Simulation summary

At the DFT-PBEsol level, Ba3CaTa2O9 (space group P-3m1) (+1.5% shear strain between [1-100] and [11-20]) shows a lowest optical phonon frequency at Γ (imaginary shown as negative) of -29.09 1/cm, an average electronic part of the relative permittivity of 4.625 and an orientationally averaged refractive index in the long-wavelength limit of 2.151.
According to DFT-HSE06, Ir2TiSc (space group No. 65) (remark: doubtful: it includes the strain energy of another functional's geometry) has a heat of formation of -1.08 eV/atom.
According to DFT-r2SCAN, CdMg2Se2Te (space group Cmc21) has a density ρ of 4.227 g/cc, an average nearest-neighbor distance ⟨dNN⟩ of 2.629 Å, a lattice constant a of 13.13 Å, a lattice constant b of 7.532 Å, a unit-cell edge length c of 7.093 Å and a mean bond length between the Mg site and its 4 nearest neighbours of 2.633 Å.
At the optB88-vdW level, Ba3AsBr3 (space group Pm-3m) (on the lattice of Sr3AsBr3) shows a computed energy gap of 0.55 eV.
According to HSE06+BSE, Nb2MgO6 (space group No. 12) has a lowest direct exciton binding energy of 1.109 eV, a first bright exciton energy EX of 4.428 eV and a BSE refractive index at 589 nm of 2.171.
At the DFT-PBEsol level, YLa2Ge (space group No. 123) shows a heat of formation of -0.41 eV/atom.
According to DFT-r2SCAN, Pd2SrSiAs (space group No. 107) has an electron-phonon resistivity at 300 K of 26.8 μΩ cm.
According to DFT-PBEsol, Li3N (space group No. 221) (+3% uniaxial strain along [001]) has a cell volume per atom of 14.7 A^3/atom. As measured, unstrained Li3N (P6/mmm) has a volume of 11.36 Å³/atom (diffraction).
At the DFT-PBEsol level, Bi3CaSr (space group No. 15) shows a K0 of 40 GPa.
According to MS0, AuSr2 (space group No. 164) has a cell volume per atom of 43.0 A^3/atom.
According to r2SCAN0, Hg3S2Se (space group No. 157) (on the lattice of Cd3S2Se) has a computed energy gap of 1.10 eV.
According to HSE03, AlSr2AsO6 (space group No. 225) (+2% uniaxial strain along [111], other dimensions held) has a computed energy gap of 2.72 eV.